First-principles data

crystal	symmetry	case	functional	result	experimental value
CuLiO₂	P3m1, trigonal	-	DFT (r2SCAN)	largest atomic moment 1.01 μB; magnetisation 0.00 T; lead of parallel spins over the best other order -3.1 meV per magnetic atom	-
Cs₄Ge₉	I4mm, tetragonal	-	hybrid DFT (HSE06)	computed least direct gap 2.38 eV	-
thiogallate-type Al₂CdS₄	-	-	hybrid DFT (HSE06)	computed least direct gap 3.95 eV; density 3.03 g/cm³	band gap = 3.82 eV (single crystal, 295 K, transmittance and reflectance), density = 3.06 g/cm³ (thiogallate)
GaNi₉	P4/m, tetragonal	nonmagnetic calculation	DFT-PBE	volume 11.1 Å³/atom	-
NiLiO₂	C2/m, monoclinic	-	r2SCANh	largest atomic moment 0.86 μB; magnetisation 0.00 T; lead of parallel spins over the best other order -6 meV per magnetic atom	-
U₂PaB₃N₃	Cmcm, orthorhombic	-	DFT (r2SCAN)	volume 12.0 Å³/atom	-
InBiPbTe₄	P3m1, trigonal	-	r2SCAN+rVV10	exfoliation energy 18.9 meV/Å²	-
Cr₂Sr₃O₈	C2, monoclinic	-	r2SCAN+U	computed least direct gap 0.57 eV	-
Li2AgSb	F-43m	-	r2SCAN+rVV10	bulk modulus 53 GPa	-
ZnBa₂Si₃	P6/mmm, hexagonal	-	DFT (r2SCAN)	volume 25.8 Å³/atom	-
V₂TiK₂O₈	P-3m1, trigonal	-	r2SCAN+rVV10	net magnetic moment 0.00 μB/atom	-
SnZrLi	P6₃/mmc, hexagonal	-	DFT (r2SCAN)	formation energy -0.52 eV/atom	-
TcNbS₂Br₂	Imm2, orthorhombic	-	DFT (r2SCAN)	volume 21.4 Å³/atom	-
Li₂Cs₂GeO₄	P-1, triclinic	-	DFT (r2SCAN)	density 4.59 g/cm³; energy above competing phases -23 meV/atom; cohesive energy 4.17 eV/atom	-
perovskite SrGeO₃	-	-	DFT (r2SCAN)	volume 11.0 Å³/atom	SrGeO3 (C2/c): volume = 15.91 Å³/atom (293 K, diffraction)
Ru₃HfB	P4/mbm, tetragonal	-	DFT (r2SCAN)	bulk modulus 271 GPa	-